First-principles data

TiSnSr2O6 (space group I4/m, #87) by GLLB-SC → computed smallest direct gap 5.008 eV
ZrO2 (space group P42/nmc), -3.6% biaxial strain in the (110) plane, other dimensions held by PBE → minimum optical phonon frequency ω_min at the Γ point (imaginary modes negative) 140.2 1/cm, mean clamped-ion dielectric constant 5.578, directionally averaged long-wavelength refractive index 2.362; vs observed: ZrO2 (tetragonal, P42/nmc): refractive index 2.05 (film, visible region, approximate); unstrained ZrO2 (tetragonal, P42/nmc): electronic permittivity 4.9 (average over directions)
W2Mo2BP (space group P21) by PET-MAD-S 1.6 (machine-learned potential) → minimum optical phonon frequency ω_min at the Γ point (imaginary modes negative) 97.64 1/cm
ZrHf2Sr3O9 (space group P4/mmm, #123), +3% biaxial strain in the (001) plane by r²SCAN → out-of-plane strain ε⊥ for the (001) orientation -1.210 %
CuCdS2 (space group P-4m2) by PET-OMat-S (machine-learned potential) → modulus of rigidity (Hill average) 13.97 GPa, E_Hill 39.09 GPa, elastic tensor component C11 94.05 GPa, elastic tensor component C12 41.25 GPa, elastic tensor component C13 60.18 GPa, elastic tensor component C33 70.06 GPa
HSnPO3, sheet by HSEsol → conduction band minimum below the vacuum level 1.70 eV
TiTaS2Se2 (space group C2/m, #12) by PBE+D3(BJ) → mean bond length between the Ti site and its 6 nearest neighbours 2.507 angstrom
Pb2BaSrS6 (space group I-42m, #121) by r²SCAN (remark: doubtful) → D(E) averaged from about 0.2 eV below to about 0.2 eV above EF 0.038 states/eV per atom
CdZn3Se4 (space group Cm), at 12 GPa by LDA → conduction-band effective mass 0.11 mₑ
Sc4AsN3 (space group Cm, #8), on the lattice of In4AsN3 by r²SCAN → computed smallest direct gap 1.101 eV
monoclinic Li2CO3, +2.4% biaxial strain in the (001) plane, other dimensions held by PBEsol → εs 5.8; vs observed: unstrained Li2CO3 (C2/c): static permittivity 4.9 (291 K, at 0.2 MHz)
MnCuAs (space group Pmm2, #25) by SevenNet-l3i5 (machine-learned potential) → V/N 14.3 Å3/atom
GeBi4Te7 (space group P-3m1, #164), +2% biaxial strain in the (0001) plane by rev-vdW-DF2 → out-of-plane strain ε⊥ for the (0001) orientation -2.186 %
CoAgCaF6 (space group P-31c, #163) by PBE+U → max. atomic spin moment ms 3.240 μB
BaCaZr2O6 (space group P4/mmm), at 4 GPa by PBE → computed smallest direct gap 3.563 eV
beta-GaS (space group P63/mmc), -1.5% biaxial strain in the (0001) plane by MACE-MPA-0+D3(BJ) (machine-learned potential) (remark: without LO-TO splitting) → highest-frequency Γ mode without LO–TO splitting 368 1/cm; vs observed: unstrained GaS (hexagonal layered, P63/mmc): highest zone-centre phonon 360 cm⁻¹ (300 K, Raman spectroscopy)
InB7N8 (space group Amm2, #38) by LDA (remark: doubtful: it includes the strain energy of another functional's geometry) → enthalpy of formation -1.01 eV atom⁻¹
BiK2SbS4 (space group C2/m, #12) by PBEsol → density 4.288 g/cm³, mean NN distance 2.873 angstrom, lattice parameter a 14.86 angstrom, lattice constant b 4.047 angstrom, unit-cell parameter c 7.007 angstrom, lattice angle β of the conventional cell 99.03 °
WZrRuN3 (space group P-6) by PBE → D(E) averaged from about 0.2 eV below to about 0.2 eV above EF 0.709 states/eV per atom
TiHfPbSrO6 (space group Pmmm, #47) by LDA → conduction-band effective mass 0.66 mₑ
HfZrTaN3 (space group P3m1) by PBE → D(E) averaged from about 0.2 eV below to about 0.2 eV above EF 0.334 states/eV per atom
ordered Sc0.5In0.5N (space group Pmm2, #25), +1.5% biaxial strain in the (001) plane, other dimensions held by PBE → computed VBM–CBM gap 1.32 eV
ZrOS (space group P3m1, #156) by rev-vdW-DF2 → conduction-band effective mass 1.26 mₑ
ordered In0.5Ga0.5Se, sheet, -1.6% uniaxial strain in its plane, at right angles to a shortest lattice vector by PBE → computed VBM–CBM gap 1.53 eV
Fe5Ti3 (space group Im-3m, #229), -3% biaxial strain in the (001) plane, other dimensions held by PBEsol → mean NN distance 2.451 angstrom, min. Fe–1NN distance 2.451 angstrom, largest Fe–ligand distance in the first coordination shell 2.451 angstrom
BaNi2GeSn (space group I4mm), +1% uniaxial strain along [110] by PBE → lattice parameter a 4.408 angstrom, unit-cell parameter c 11.47 angstrom, density 6.649 g/cm³, mean NN distance 2.627 angstrom, min. Ba–1NN distance 3.469 angstrom, largest Ba–ligand distance in the first coordination shell 4.408 angstrom
Ga2Fe15Gd2C3 (space group R-3m, #166) by PBE+U → lattice parameter a 8.698 angstrom, unit-cell parameter c 12.57 angstrom
Zn5CuO6 (space group P3m1, #156) by PBE (remark: doubtful) → net spin moment 0.05 μB/atom
GaIn5Te2Se4, sheet by PBE (remark: doubtful) → conduction band minimum below the vacuum level 4.35 eV
NbScO4 (space group P-4m2, #115), at 20 GPa by PBE → computed VBM–CBM gap 1.82 eV; vs observed: NbScO4 (monoclinic wolframite-type, P2/c) at ambient pressure: band gap 4.8 eV (powder, UV-vis diffuse reflectance)
wurtzite AlN (space group P63mc), +1.2% uniaxial strain along [11-20] by GW (G0W0 from PBE) → computed VBM–CBM gap 5.40 eV; vs observed: unstrained AlN (wurtzite, P63mc): band gap 6.0 eV (300 K)
ordered Mg0.2Zn0.8O (space group Cm, #8), -1.2% biaxial strain in the (100) plane by LDA (remark: doubtful: the differences between the cells may be largely numerical noise or rounding) → conduction-band effective mass 0.19 mₑ